DFT results

zinc blende GeSi
functional: HSE06
calculated band gap: 1.08 eV
lab value: Si0.5Ge0.5 (alloy, amorphous): optical gap = 1.43 eV (film, hydrogenated a-Si,Ge:H, about 50 at.% Ge, magnetron sputtered, Tauc plot)

InAlN2 in Pna21
functional: HSE06
calculated band gap: 2.78 eV
lab value: Al0.5In0.5N (alloy, wurtzite, P63mc): optical gap = 2.56 eV (film, sputtered on sapphire, degenerate n-type 10^20-10^21 cm-3, Burstein-Moss shifted)

behierite (tantalum borate)
functional: evGW0
calculated band gap: 5.88 eV

Sr3Ga2O6 in I4/mmm
functional: DD-r2SCANH with spin-orbit coupling
calculated band gap: 4.03 eV

Ca6N3ClF2 in No. 164
functional: GW (G0W0@r2SCAN)
calculated band gap: 3.65 eV

ZrGe2 in Cmcm
functional: r2SCAN
calculated band gap: 0.00 eV
lab value: band gap = 0 eV (oC12 (ZrSi2), a metal, no gap)

Mg3Ga2Se6 in No. 146
functional: HSE06
calculated band gap: 2.35 eV

Sr3Cu2Sc2O5S2 in No. 139
functional: TASK
calculated band gap: 3.12 eV
lab value: band gap = 3.14 eV (undoped)

Ti3SnO8 in No. 65
functional: HSE06
calculated band gap: 3.36 eV

CdZnGe2P4 in I-4
functional: r2SCAN
calculated band gap: 1.36 eV

Ti2CN in No. 166
functional: r2SCAN
calculated band gap: 0.00 eV

HfMnGe in No. 62
functional: r2SCAN
calculated band gap: 0.00 eV

Y3BiO7 in No. 63
functional: HSE06
calculated band gap: 2.88 eV

Pb2Y2O7 in Fd-3m
functional: HSE06
calculated band gap: 2.32 eV

CuIn3P2S2 in No. 115
functional: r2SCAN
calculated band gap: 0.29 eV

Mg2ZnSe2S in No. 36
functional: r2SCAN
calculated band gap: 3.13 eV

Fe5Ni6Ge in P4/mmm
functional: r2SCAN
calculated band gap: 0.00 eV

VNi9Al2 in No. 123
functional: r2SCAN
calculated band gap: 0.00 eV

Ge3AsP2 in No. 12
functional: DD-r2SCANH with spin-orbit coupling
calculated band gap: 1.07 eV

Sc6Pd7Al16 in No. 225
functional: r2SCAN
calculated band gap: 0.00 eV

ZnBe3Te4 in No. 121
functional: HSE06
calculated band gap: 2.75 eV

CaCd(CO3)2 in No. 148
functional: HSE06
calculated band gap: 5.53 eV

Sr2ZnMoO6 in No. 87
functional: HSE06
calculated band gap: 3.65 eV
lab value: band gap = 2.7 eV (powder, diffuse reflectance)

pyroxene-type BiGaO3
functional: HSE06
calculated band gap: 3.11 eV

anti-K2NiF4-type Ca4As2O
functional: HSE06
calculated band gap: 1.93 eV

Cu2InGaTe4 in No. 82
functional: r2SCAN
calculated band gap: 0.60 eV
lab value: Cu2InGaTe4 (alloy, I-42d): band gap = 1.27 eV (film, optical absorption)

BaWN3 in No. 14
functional: HSE06
calculated band gap: 2.29 eV

SrZn2O3 in No. 36
functional: DD-r2SCANH with spin-orbit coupling
calculated band gap: 4.44 eV

Mg5Ta3N8 in No. 166
functional: r2SCAN
calculated band gap: 0.00 eV

La2ZrO5 in No. 62
functional: r2SCAN
calculated band gap: 4.25 eV

cubic rubidium tantalate
functional: r2SCAN
calculated band gap: 2.51 eV

SrMg2O3 in No. 164
functional: DD-r2SCANH with spin-orbit coupling
calculated band gap: 6.30 eV